Crystal, Space group, System, Method, Remark, Result, experiment
ZnCd, Pm-3m, at 1 GPa, r²SCAN, -, density of states within about 0.2 eV of the Fermi level 0.346 states/eV per atom; mean Fermi velocity 14.41 10⁵ m/s; elastic constant C11 42.82 GPa; elastic constant C12 82.28 GPa; elastic constant C44 -5.04 GPa, -
trigonal Ga2Se5Zn2, "P-3m1, No. 164", -, PBE+D3, -, density of states within about 0.2 eV of the Fermi level 0.256 states/eV per atom, -
trigonal C3Nb4Ta2, "P-3m1, No. 164", -, rev-vdW-DF2, doubtful, density of states within about 0.2 eV of the Fermi level 0.360 states/eV per atom, -
B2 AlNi, Pm-3m, -, PBEsol, -, density of states within about 0.2 eV of the Fermi level 0.413 states/eV per atom; mean Fermi velocity 7.354 10⁵ m/s; shear modulus (Hill average) 78.06 GPa; Young's modulus (Hill average) 203.7 GPa; elastic constant C11 222.7 GPa; elastic constant C12 149.8 GPa, "shear modulus = 76 GPa, Young's modulus = 190 GPa, C11 = 211.5 GPa (B2), C12 = 143.2 GPa (single crystal)"
dhcp Al, P63/mmc, -, rev-vdW-DF2, -, density of states within about 0.2 eV of the Fermi level 0.408 states/eV per atom, -
YMnAl, P4/nmm, on the lattice of YMnSi, PW91, -, density of states within about 0.2 eV of the Fermi level 0.992 states/eV per atom; spin polarisation near the Fermi level -26.00 %; largest spin moment on one atom 2.179 μB, -
tetragonal Ag2Cd, "I4/mmm, No. 139", "+1.5% biaxial strain in the (001) plane, other dimensions held", PBEsol, -, "density of states within about 0.2 eV of the Fermi level 0.291 states/eV per atom; energy relative to the unstrained cell 4.784 meV/atom; mean in-plane stress, positive in tension 2.960 GPa", -
rhombohedral CdNiSeTe, "R3m, No. 160", -, PBEsol, -, density of states within about 0.2 eV of the Fermi level 0.996 states/eV per atom; mean Fermi velocity 3.760 10⁵ m/s, -
tetragonal CoMnTi2, "P4/mmm, No. 123", -, r²SCAN, doubtful, density of states within about 0.2 eV of the Fermi level 0.386 states/eV per atom; spin polarisation near the Fermi level 26.71 %, -
Zr2Si3C3Sn2, R3m, on the lattice of Ge2Si3C3Sn2, PBE, -, density of states within about 0.2 eV of the Fermi level 0.357 states/eV per atom, -
ZrRh, Pm-3m, at 4 GPa, r²SCAN, -, density of states within about 0.2 eV of the Fermi level 0.876 states/eV per atom; mean Fermi velocity 5.915 10⁵ m/s, -
Au5Cl3Br2, Immm, -, PBEsol, -, density of states within about 0.2 eV of the Fermi level 0.202 states/eV per atom, -